Computed values

compound & space group & system & method & remark & volume [Å³/atom] & lab value \\
\hline
InGeGaTe₃ & I4mm & +2% isotropic strain within the (100) plane & DFT-r2SCAN & - & 28.9 & - \\
lithium cesium iodide Li₂CsI₃ & P4̄m2 & under 4 GPa pressure & AM05 & - & 31.4 & - \\
ordered In₀.₅Al₀.₂₅Ga₀.₂₅S & I4̄2m & - & r²SCAN+SOC & - & 22.9 & - \\
Nb-Ni compound NbNi & P4/mmm & - & DFT-PBEsol & - & 13.8 & - \\
lutetium gold oxide LuAuO & P4/nmm & - & SevenNet-l3i5+D3(BJ) (machine-learned potential) & - & 16.4 & - \\
wurtzite MgTe & P63mc & at 2 GPa & mBEEF & - & 32.2 & MgTe (P63mc) at ambient pressure: volume = 33.00 Å³/atom (diffraction) \\
CsY2TlTe4 & P-6m2 & - & rVV10+SOC & - & 37.3 & - \\
Ga₆N₂P₃As & P3m1 & - & r²SCAN+rVV10+SOC & - & 17.4 & - \\
magnesium beryllium mercury telluride MgBeHg₂Te₄ & I4̄2m & - & DFT-HSE06 & - & 31.2 & - \\
Ta-Cu compound TaCu & Pmmn & - & PET-MAD-S 1.6 (machine-learned potential) & doubtful: it relaxed to a cell whose proportions differ from the given one's by over 8% & 15.0 & - \\
ordered Cs₀.₅Rb₀.₅KAuP & Pm & - & DFT-HSE06 & - & 31.3 & - \\
Mg-Y-Pt compound MgYPt₂ & Fm3̄m & - & HISS & - & 18.7 & - \\
Be₃ZnSeTe₃ & Pm & - & GFN1-xTB (tight binding) & - & 22.1 & - \\
Pt-Al compound PtAl₃ & Cmcm & - & DFT (LDA) & - & 14.7 & - \\
ordered Hg₀.₄Zn₀.₆Se₀.₄Te₀.₆ & R3m & - & PBEsol+U & - & 28.0 & - \\
potassium magnesium bismuth bromide KMgBiBr₆ & P312 & - & AM05 & - & 34.6 & - \\
yttrium platinum aluminum silicide Y₃PtAl₃Si₂ & P6̄2m & - & SevenNet-0 (machine-learned potential) & - & 19.6 & - \\
copper chromium selenide CuCrSe₂ & R3m & - & DFT-PBEsol & - & 18.4 & volume = 18.89 Å³/atom (diffraction) \\
Ti-Mo-Ir-Cu compound Ti₃Mo₃IrCu & R3 & - & DFT-r2SCAN & - & 15.1 & - \\
SnSiP2 & I-42d & - & r²SCAN+SOC & - & 21.7 & - \\
strontium gold copper arsenide Sr₂AuCuAs₂ & P6̄m2 & - & BLYP & - & 25.6 & - \\
LaYMn2Rh2P4 & C222 & - & MACE-MPA-0 (machine-learned potential) & - & 15.7 & - \\
hcp Mg & P63/mmc & - & SCAN+rVV10 & - & 22.4 & volume = 23.24 Å³/atom (diffraction) \\
K2NiF4-type Ca₂SiO₄ & I4/mmm & - & SevenNet-l3i5 (machine-learned potential) & - & 10.9 & Ca2SiO4 (P21/c): volume = 12.32 Å³/atom (diffraction) \\